We ran PBE+U on CoCs2SiO4 [Cmc2_1, no. 36] (collinear AFM, moments changing sign from one (001) plane to the next) and found that its net moment is 0.0 μB per atom. When Fe2CoPd5 [P4/mmm] is calculated with DFT-PBEsol, the density of states within about 0.2 eV of the Fermi level is 0.712 states/eV per atom, the spin polarisation near the Fermi level is -55.90 % and the largest spin moment on one atom is 3.107 μB. When Co3FeLi2O8 [R3m, no. 160] is calculated with DFT-PBE (remark: doubtful), the density of states within about 0.4 eV of the Fermi level is 0.393 states/eV per atom and the spin polarisation near the Fermi level is 63.28 %. When Al3CuNiCo [P4mm, no. 99] is calculated with DFT-PBEsol, the volume is 12 Å³ per atom. When Co3Mo3C [Fd-3m, no. 227] is calculated with DFT-PBE, the net moment is 0.5 μB per atom. When SiO2 [P6222] (-2% biaxial strain in the (10-10) plane) is calculated with DFT-r2SCAN, the mean in-plane stress, positive in tension is -4.500 GPa. We ran revTPSS on Pb3C2Ge [P3m1] and found that its density of states within about 0.2 eV of the Fermi level is 0.229 states/eV per atom. We ran DFT-PBE on Al7Fe3Ge3 [P6_3/mmc, no. 194] and found that its volume is 14 Å³ per atom. Experiment gives InGaO3 (β-Ga2O3 type, C2/m) a band gap of 3.3 eV (approximate). When InGaO3 [P6_3/mmc, no. 194] is calculated with DFT-HSE06, the calculated band gap is 2.9 eV. When GaAl3S6 [R3] (-0.8% biaxial strain in the (0001) plane) is calculated with DFT-PBE (remark: without LO-TO splitting), the top optical phonon is 393 cm⁻¹. When EuGeN2 [P3m1, no. 156] is calculated with r2SCAN+rVV10, the mean Fermi velocity is 1.380 10⁵ m/s and the largest spin moment on one atom is 6.310 μB. In experiments on unstrained AlP (F-43m), the band gap is 2.45 eV (300 K). When zinc-blende aluminum monophosphide (uniaxially strained by -3% along [110]) is calculated with HSEsol, the calculated band gap is 1.9 eV. We ran PW91 on Al2BiLuO6 [Fm-3m, no. 225] and found that its mean electron mass is 0.25 electron masses. We ran PET-OMat-S (machine-learned potential) on ordered InP0.75As0.25 [Amm2, no. 38] (remark: without LO-TO splitting) and found that its top optical phonon is 303 cm⁻¹. When MnO (manganous oxide) [R-3m, no. 166] ((0001) in-plane biaxial strain of -1%) is calculated with DFT-PBE, the strain normal to the (0001) plane is 1.053 %. When Zn5S3Se2 [R3m] is calculated with DFT-PBEsol, the energy of formation is -0.7 eV per atom. We ran SCAN on LiHgSnSb2 [P-4m2] and found that its density of states within about 0.2 eV of the Fermi level is 0.306 states/eV per atom. When B2 CoHf is calculated with DFT-PBE (remark: not the ground state), the calculated band gap is 0.0 eV. When VWSe2Te2 [P3m1, no. 156] (in the WMoSe2Te2 lattice) is calculated with DFT-r2SCAN, the net moment is 0.2 μB per atom. As measured, BaCuTeF (P4/nmm) has a band gap of 2.3 eV (298 K, bulk sample). We ran DFT-HSE06 on BaCuTeF [P4/nmm] and found that its calculated band gap is 1.9 eV. We ran DFT-PBE on Cu2CoTi [P4mm, no. 99] ((001) in-plane biaxial strain of +1.5%) (remark: doubtful) and found that its mean in-plane stress, positive in tension is 3.982 GPa. In experiments on ZnS (P63mc), the band gap is 3.85 eV (4H). We ran DFT-PBEsol on 4H-zinc monosulfide [P6_3mc, no. 186] and found that its calculated smallest direct gap is 2.122 eV. When NiTiSi (Pnma) is measured, a = 6.139 Å (powder, Guinier X-ray diffraction, on the paper's own axes). We ran DFT-PBE on orthorhombic NiTiSi [Pnma, no. 62] and found that its lattice constant a is 6.147 Å, its lattice constant b is 3.662 Å and its lattice constant c is 7.020 Å. In experiments on SiC (P3m1), the volume is 10.35 Å³/atom (diffraction). We ran PET-MAD-S 1.6 (machine-learned potential) on 14H-SiC [P3m1] and found that its volume is 10 Å³ per atom. We ran DFT-PBEsol on ordered Si1.5Ge0.5C [Cm, no. 8] (P = 9 GPa) and found that its volume is 12 Å³ per atom. When rhombohedral ferric fluoride is calculated with DFT-PBE (remark: not the ground state; doubtful: the gap is so narrow that the bands may be inverted), the hole mass (harmonic mean over directions) is 1.363 m_e. We ran DFT-PBE on TiSiC2 [P3m1, no. 156] (remark: doubtful) and found that its static permittivity is 22. When w-aluminium nitride (ε = -4.5% along [11-20], all other strain components zero) is calculated with DFT-PBE, the mean electron mass is 0.31 electron masses. When LaYO3 [P3m1] (-3.6% biaxial strain in the (11-20) plane, other dimensions held) is calculated with DFT-PBE, the mean distance to the nearest neighbour is 2.288 Å, the shortest distance from Y to its first shell of neighbours is 2.199 Å and the longest distance from Y to its first shell of neighbours is 2.211 Å. We ran DFT-PBEsol on ordered Sn0.25Si0.75C [Pm, no. 6] and found that its density is 3.049 g/cm³, its mean distance to the nearest neighbour is 1.811 Å, its lattice constant a is 6.630 Å, its lattice constant b is 2.763 Å, its lattice constant c is 7.711 Å and its β of the conventional cell is 104.6 °. We ran DFT-r2SCAN on Ti2Ni [Fm-3m, no. 225] and found that its density of states within about 0.2 eV of the Fermi level is 1.585 states/eV per atom and its mean Fermi velocity is 2.110 10⁵ m/s. We ran DFT-PBE on MnAg7As4 [P-42m, no. 111] and found that its density of states within about 0.4 eV of the Fermi level is 0.336 states/eV per atom, its spin polarisation near the Fermi level is 21.00 % and its largest spin moment on one atom is 3.197 μB.